Computed values

Formula & Space group & Case & Theory & Remark & Result & expt. \\
\hline
211 MAX phase vanadium aluminum carbide(10-10) surface & - & slab thickness = 12.6 Å & PBE & - & surface energy γ 3.06 J/m^2 & - \\
orthorhombic distrontium silicide & - & - & PBE & - & a-axis length 8.129 Å; unit-cell parameter b 5.151 Å; unit-cell edge length c 9.608 Å; crystallographic density Dx 3.357 g/cm3; mean nearest-neighbour distance 3.208 Å; minimum distance between any two atoms 3.183 Å & a = 8.11, b = 5.15, c = 9.54 Å (diffraction, on the paper's own axes) \\
trigonal Ga3PAs2 & #156 & Ge dopant on a P site (site 1 of 2), 1 of 6 replaced & HSE06 & - & theoretical maximum bandgap in the neighbourhood of the Fermi energy 1.553 eV; theoretical highest occupied to lowest unoccupied eigenvalue gap 0.000 eV & - \\
TiO2 & Pnma & (010) surface, 7.5 Å film & PBE & - & surface energy γ 0.35 J/m^2 & TiO2 (rutile, P42/mnm): mean surface energy 2.2 J/m² (surface enthalpy) \\
rhombohedral ZrMg(11-20) surface & #166 & slab thickness = 9.1 Å & LDA & doubtful: it includes the strain energy of another functional's geometry & surface energy γ 1.48 J/m^2 & - \\
CuPt-ordered In2PAs & #160 & neutral P self-interstitial, simulation box of 28 atoms & PBEsol & - & max. displacement of host atoms 1.155 Å & - \\
orthorhombic GeSi3O8 & #71 & Bi dopant on a Ge site, 1 of 4 replaced & optB86b-vdW & - & theoretical maximum bandgap in the neighbourhood of the Fermi energy 1.946 eV; theoretical highest occupied to lowest unoccupied eigenvalue gap 0.000 eV & - \\
orthorhombic NiIr2RuSi8 & #65 & Ga dopant on an Ir site, 1 of 4 replaced & rev-vdW-DF2 & doubtful: it includes the strain energy of another functional's geometry & energy of substitution 2.24 eV & - \\
monoclinic TaTiSi4 & #11 & neutral Ti vacancy, supercell size: 24 atoms, reference: pure elements & r²SCAN & - & formation enthalpy 1.98 eV & - \\
trigonal Ni2CoSi6(10-10) surface & #164 & slab thickness = 9.8 Å & PBEsol & - & electron work function 4.85 eV & - \\
monoclinic Al5Co2Rh3(100) surface & #12 & slab thickness = 6.0 Å & PBE & - & surface energy γ 2.25 J/m^2 & - \\
cubic silicon diphosphide & - & neutral Si vacancy, simulation box of 24 atoms & r²SCAN & - & average outward relaxation of the first-neighbor shell around the defect -0.054 Å; max. displacement of host atoms 0.063 Å & - \\
orthorhombic TiGe2O6 & #21 & - & vdW-DF-cx & doubtful: the cell and its end members may not have kept one structure & energy of mixing ΔE_mix (reference states: TiO2 and GeO2, both in space group P6222) -22.74 meV/atom & - \\
eta-AuSn4 & Ccce & (001) surface, 13.1 Å film & r²SCAN & - & electron work function 4.37 eV & - \\
rhombohedral IrRuSi4(11-20) surface & #166 & slab thickness = 5.7 Å & PBEsol & - & surface energy γ 1.57 J/m^2 & - \\
α-gallium nitride(10-10) surface & - & slab thickness = 11.0 Å & PBEsol+D3 & - & surface energy γ 2.09 J/m^2 & - \\